DFT results

LDA predicts that Pb2TiO4 (lead titanium oxide) [I4/mmm] (remark: doubtful: it includes the strain energy of another functional's geometry) has an E_form of -2.2 eV per atom.
AM05 predicts that Ca2CN2H2 [P-3m1] (at the lattice parameters of Sr2CN2H2) has an electron band mass of 0.82 m₀.
r2SCAN gives hafnium lead carbide MAX phase a cell volume per atom of 18 A^3/atom.
r2SCAN gives LaCuInGa2 intermetallic [Imm2] an a-axis length of 4.321 Å, a b-axis lattice constant of 4.391 Å, a c of 10.89 Å, a D_calc of 7.344 g/cc and an average nearest-neighbour interatomic distance of 2.616 Å.
PBEsol predicts that Pd3AuZn intermetallic [C2/c] has a cell volume per atom of 15 A^3/atom.
LDA gives Mn2CoPtNi2 intermetallic [P4mm] a cell volume per atom of 11 A^3/atom.
r2SCAN gives Ag7Co3 intermetallic [C2/m] a net magnetization of 0.6 μ_B/atom.
WC gives ordered Ga0.2Al0.8Sb0.4As0.6 [I-4m2] (remark: doubtful: it includes the strain energy of another functional's geometry) an E_form of -0.3 eV per atom.
HSE06 predicts that ST12 elemental silicon has a computed band-gap energy of 1.7 eV. Measurements on Si (diamond cubic, Fd-3m) find a band gap of 1.1 eV.
HSE06 predicts that Au3Ag4Ni2In3 intermetallic [P3m1] has an E_form of 0.1 eV per atom.
HISS gives Zn2SeO [P-4m2] a C33 of 108.3 GPa, a C44 of 44.35 GPa, a νH of 0.333, a longitudinal wave velocity of the polycrystalline aggregate of 5.124 km s⁻¹, a speed of sound (shear waves, polycrystal) of 2.563 km s⁻¹ and a Debye temperature ΘD from the average sound velocity of 337.4 K.
r2SCAN gives lanthanum stannate pyrochlore (uniaxial strain ∥ [001]: -1%) a hole effective mass (harmonic mean over directions) of 1.021 m₀, an energy relative to the unstrained structure of 0.898 meV atom⁻¹ and a uniaxial stress σ (positive in tension) of -2.040 GPa.
HSE06 gives Mn3Fe9Co2Ni intermetallic [Cm] a computed band-gap energy of 0.0 eV.
PET-MAD-S 1.6 (machine-learned potential) predicts that magnesium aluminium oxide [Cmcm] has a cell volume per atom of 9 A^3/atom. Experiment gives MgAl2O4 (Fd-3m) a volume of 9.87 Å³/atom (diffraction).
SevenNet-l3i5 (machine-learned potential) predicts that Ti5S4Se6 [Cm] (Cm order with 50% unlike pairs) (remark: doubtful: it includes the strain energy of another functional's geometry) has an E_form of -1.2 eV per atom.
PET-OMat-S (machine-learned potential) predicts that Ti2Nb3Cu5 intermetallic [P4/mmm] has an incompressibility of 137 GPa.